formula & symmetry & case & theory & remark & result & experiment \\
\hline
Mg₂CdSe₃ & Cc, no. 9 & - & r2SCAN & - & formation enthalpy -1.23 eV/atom & - \\
Mg2PN3 & Cmc21 & Fe substituting for P, 1 in 6 & DSH & doubtful: the run may have ended in a false, metastable or unconverged electronic or spin state & calculated maximum gap around the Fermi energy 2.483 eV; calculated ε(lowest unoccupied) − ε(highest occupied) 2.483 eV; net spin magnetization integrated over the cell 1 μ_B; largest atomic spin magnetic moment 2.191 μ_B & undoped Mg2PN3 (Cmc21): band gap 5.0 eV (powder, diffuse reflectance) \\
La₂Ir₄AlSn₃ & P4̄m2, no. 115 & neutral antisite Al on the Sn sublattice (Al_Sn) (4-fold site), 30-atom cell & HSE12 & - & mean density of states in a window of roughly ±0.4 eV centred on E_F 0.407 states/eV per atom & - \\
Ca₆S₅(010) & C2/m, no. 12 & 11.9 Å film & HSE06 & - & ⟨d_NN⟩ 2.765 Å; film thickness (nucleus to nucleus) 10.01 Å; minimum interatomic distance 2.740 Å & - \\
ZnNiGaO₄ & Imma, no. 74 & Hg substituting for Zn (Hg_Zn), 1 in 4 & r2SCAN & - & mean density of states in a window of roughly ±0.4 eV centred on E_F 0.181 states/eV per atom; spin polarization near E_F 99.10 %; net spin magnetization integrated over the cell 4 μ_B; largest atomic spin magnetic moment 1.196 μ_B & - \\
Ag₅Al₇ & Pm, no. 6 & Au substituting for Ag (Au_Ag) (site 4 of 5), 1 in 10 & LDA & doubtful: it includes the strain energy of another functional's geometry & energy of substitution -0.64 eV & - \\
VSnS₄ & P2/c, no. 13 & - & PBEsol+DMFT & - & max. long-lived d moment (PM state) 0.834 μ_B; maximum short-time (τ = 0) d-shell moment 1.903 μ_B; quasiparticle mass enhancement factor m*/m_b 1.747 & - \\
BaIr(112̄0) & P6₃/mmc, no. 194 & 10.9 Å film & r2SCAN & - & work function Φ 2.25 eV & - \\
TaCoGe & Pnma, no. 62 & - & PBEsol & - & formation enthalpy -0.48 eV/atom & - \\
CoPt₄(110) & I4/m, no. 87 & 12.9 Å film & MEAM (force field) & - & surface formation energy 2.62 J/m^2 & - \\
Co₃PtNi₂(112̄0) & P3m1, no. 156 & 5.1 Å film & EAM (force field) & - & surface formation energy 2.29 J/m^2 & - \\
GaAl₂N₂P & P3m1, no. 156 & - & HISS & - & mean density of states in a window of roughly ±0.4 eV centred on E_F 0.029 states/eV per atom & - \\
SrRhF6 & R-3m & (11-20) surface, 3.6 Å film & HSE06 & - & electron affinity χ 6.44 eV & - \\
Ta2Co2Al & P4/mbm & (100) surface, 10.2 Å film & OFR2 & - & calculated VBM–CBM gap 0.00 eV & - \\
Zr₂TaSi₂ & P4/mbm, no. 127 & - & LDA & - & mean density of states in a window of roughly ±0.4 eV centred on E_F 0.461 states/eV per atom & - \\
Pd3Se & I-4 & (100) surface, 12.6 Å film & PET-OMAD-S (machine-learned potential) & doubtful: the cells may differ in a second way, such as a distortion that only some of them made, so their differences needn't come from the stated change & surface formation energy 0.84 J/m^2 & - \\
CaPd2InGa & P4/nmm & - & WC & - & mean density of states in a window of roughly ±0.2 eV centred on E_F 0.493 states/eV per atom & - \\
Ga₆AlPAs₆ & R3m, no. 160 & neutral Ga vacancy defect (Vac_Ga) (site 6 of 6), 42-atom cell, from the pure elements & PBEsol & doubtful & E_f 3.12 eV & - \\
ScTiN(100) & Pnma, no. 62 & 10.6 Å film & MS-PBEl & doubtful: the cells may differ in a second way, such as a distortion that only some of them made, so their differences needn't come from the stated change & mean density of states in a window of roughly ±0.2 eV centred on E_F 0.669 states/eV per atom & - \\
Fe₂CoNi(112̄0) & R3m, no. 160 & 6.2 Å film & r2SCAN & doubtful: the cells may differ in a second way, such as a distortion that only some of them made, so their differences needn't come from the stated change & work function Φ 4.00 eV & - \\
Cd₄ZnSe₂Te₃ & R3m, no. 160 & - & HSE12 & - & calculated smallest valence-to-conduction band gap at the same k-point 1.437 eV & - \\
Zn₃Mo₂O₉ & P2₁/m, no. 11 & Te substituting for Zn (Te_Zn) (site 2 of 3), 1 in 6 & DD-RSH-CAM & - & calculated maximum gap around the Fermi energy 3.397 eV; calculated ε(lowest unoccupied) − ε(highest occupied) 3.397 eV & - \\
chromium dibromide(001) & P4₂/mnm, no. 136 & 9.4 Å film & r2SCAN & - & electron affinity χ 4.92 eV & - \\
SrCu₂Al₃ & Cmcm, no. 63 & neutral Al vacancy defect (Vac_Al) (7-fold site), 24-atom cell & optB88-vdW & - & mean density of states in a window of roughly ±0.4 eV centred on E_F 0.325 states/eV per atom & - \\
Ga8P2As4BiSb & I-42m & - & GFN1-xTB (tight binding) & - & volume 25.7 Å³ per atom & - \\
Ag6Al & C2/m & (001) surface, 18.8 Å film & vdW-DF2 & - & mean density of states in a window of roughly ±0.2 eV centred on E_F 0.283 states/eV per atom & - \\
IrCo₄Pt & P3̄m1, no. 164 & - & GAM & - & magnetization M 1.36 Bohr magnetons per atom & - \\
ScTi2Sb & Cmcm & (110) surface, 7.8 Å film & PBEsol & - & calculated VBM–CBM gap 0.00 eV & - \\
Ti6CuGa2 & P-62m & - & HSEsol & - & mean density of states in a window of roughly ±0.2 eV centred on E_F 0.678 states/eV per atom & - \\
InGaNAs(010) & Cm, no. 8 & 9.2 Å film & HSE06 & doubtful: it includes the strain energy of another functional's geometry & surface formation energy 0.18 J/m^2 & - \\
MoCrAs3P & Cm & - & r2SCAN+rVV10 & - & mean density of states in a window of roughly ±0.4 eV centred on E_F 0.364 states/eV per atom; formation energy referenced to the Cm phases of MoCrAs₄ and MoCrP₄ -3.105 meV atom⁻¹ & - \\
IrRhZn4Si2 & - & (11-20) film, about 8 Å thick, with Co for the outermost Ir & PBEsol & - & ⟨d_NN⟩ 2.377 Å; z_max − z_min of the atomic positions 6.134 Å; d_NN between a substituted site and the rest of the film 2.129 Å & - \\